{"compound": "LiNbO3-type magnesium metasilicate", "method": "MACE-MPA-0 (machine-learned potential)", "volume [Å³/atom]": 8.7, "measured": "MgSiO3 (Pbca): volume 10.42 Å³/atom (diffraction)"}
{"compound": "SrBaMn₂O₅", "space_group": "Pmmm, no. 47", "method": "PBEsol", "N(E) within ~0.2 eV of E_F [states/eV per atom]": 0.143, "spin polarization near the Fermi level [%]": 35.51, "highest spin magnetic moment among all atomic sites [μB]": 3.233}
{"compound": "alpha-PtO2", "space_group": "P-3m1", "system": "+3.6% biaxial strain in the (0001) plane, other dimensions held", "method": "PBE0@PBE", "computed band-gap energy [eV]": 3.17, "measured": "PtO2 (P-3m1): band gap 1.8 eV (nanostructure, quoted from Jin et al.)"}
{"compound": "Al₅InWO₁₂", "space_group": "P1, no. 1", "system": "+0.5% (001) biaxial strain", "method": "HSE06@PBE", "computed band-gap energy [eV]": 4.74}
{"compound": "Cu3Bi", "space_group": "Fm-3m", "method": "PBE", "N(E) within ~0.2 eV of E_F [states/eV per atom]": 0.346, "average Fermi velocity [10⁵ m/s]": 7.827}
{"compound": "CoCuAl₂", "space_group": "P4/mmm, no. 123", "method": "PBEsol", "N(E) within ~0.2 eV of E_F [states/eV per atom]": 0.484}
{"compound": "TiNiSi₄", "space_group": "P4/mmm, no. 123", "method": "PBE", "N(E) within ~0.2 eV of E_F [states/eV per atom]": 0.354}
{"compound": "BeGa₂O₄", "space_group": "P2₁/m, no. 11", "system": "biaxially strained by +3.6% in the (001) plane, cell otherwise fixed", "method": "GFN1-xTB (tight binding)", "lowest optical phonon frequency at Γ (imaginary shown as negative) [cm⁻¹]": 82.21}
{"compound": "MoTi₂N₃", "space_group": "P-3m1, no. 164", "system": "in the HfTi₂N₃ lattice", "method": "LDA", "N(E) within ~0.2 eV of E_F [states/eV per atom]": 0.597}
{"compound": "K₆IrCrF₁₂", "space_group": "R-3m, no. 166", "method": "PBE", "E_form [eV per atom]": -2.53}
{"compound": "InAl3Sb4", "space_group": "R3m", "method": "PET-OMAD-S (machine-learned potential)", "E_form [eV per atom]": -0.10}
{"compound": "erniggliite (Tl₂As₂SnS₆)", "method": "HSE06@PBE", "computed minimum vertical band gap [eV]": 1.752, "measured": "band gap 1.68 eV (powder, diffuse reflectance)"}